Calculated properties

Experiment gives Mg2Si (Fm-3m) a band gap of 0.77 eV (extrapolated to 0 K). According to GW (G0W0@LDA), beta-magnesium silicide has a theoretical band gap of 0.65 eV.

According to r2SCANh, Ga2AlBN4 in No. 111 (+2.25% biaxial strain in the (001) plane) has a theoretical band gap of 4.04 eV.

Experiment gives unstrained CdTe (F-43m) a band gap of 1.5 eV (bulk). According to GW (G0W0@PBE), zinc-blende cadmium telluride in No. 216 (+2.4% biaxial strain in the (001) plane) has a theoretical band gap of 1.24 eV.

According to PBE+D3, CaCd3O4 in No. 221 has a theoretical band gap of 0.00 eV.